Calculated properties

| crystal | symmetry | case | expt. | theory | theoretical band gap [eV] |
|---|---|---|---|---|---|
| GeI4 | C2/c | - | - | HSE06+D3 | 2.97 |
| 3R delafossite YCuO2 | - | -2.4% biaxial strain in the (10-10) plane | unstrained YCuO2 (phase not stated): optical gap = 3.5 eV | QSGW | 5.07 |
| CuInI4 | C2/m | at 2 GPa | - | hybrid DFT (HSE06) | 0.47 |
| Cd6Zn | R-3 | - | - | DFT (LDA) | 0.00 |
| Mn5Fe | Cmmm | - | - | DFT (r2SCAN) | 0.00 |
| cubic Ba2BiTaO6 | Fm-3m | - | Ba2BiTaO6 (R-3): band gap = 3.2 eV (film, 40 nm, optical absorption) | DFT (LDA) | 2.52 |
| SnZnHf2O6 | R3 | - | - | DFT (LDA) | 2.68 |
| Ag9Cu | C2/m | -1% uniaxial strain along [001] | - | DFT (r2SCAN) | 0.00 |
| Ta3WB4 | Cm | Imm2 order | - | DFT (PBEsol) | 0.00 |
| WRh2Co | Cmcm | - | - | hybrid DFT (HSE06) | 0.00 |
| B8 barium monoxide | - | -2.4% biaxial strain in the (11-20) plane, other dimensions held | unstrained BaO (rocksalt, Fm-3m): band gap = 4.0 eV | revM06 | 5.41 |
| HfTa2VO8 | C222 | at 6 GPa | - | DFT (r2SCAN) | 0.00 |
| Ti5Fe4Ni | P4/mmm | - | - | HSEsol | 0.00 |
| MnCu5 | Cmmm | - | - | hybrid DFT (HSE06) | 0.00 |
| La3Au2Ga2 | C2/m | - | - | hybrid DFT (HSE06) | 0.00 |
| Na5HF4 | C2/m | +1% biaxial strain in the (010) plane, other dimensions held | - | hybrid DFT (HSE06) | 5.50 |
| ordered MgSe0.5S0.5 | Pmc21 | - | - | hybrid DFT (HSE06) | 4.03 |
| ordered Cd0.5Zn0.5S0.25Se0.75 | P3m1 | - | - | DFT (r2SCAN) | 1.37 |
| C2H8ClNOGe | P-1 | at 4.5 GPa | - | HSE06+D3 | 5.44 |
| Au2MgSiS3Se | Cm | - | - | PBEsol+D3(BJ) | 1.01 |
| Ni5Pd2Zn | I4/mmm | - | - | DFT (r2SCAN) | 0.00 |
| CrZn | P4/nmm | - | - | DFT (r2SCAN) | 0.00 |
| Sn4TeS7 | P3m1 | +1.5% biaxial strain in the (0001) plane | - | GW (G₀W₀@r2SCAN) | 1.72 |
| CdSnSeTe | - | sheet, -1% biaxial strain in its plane | - | DFT (LDA) | 0.00 |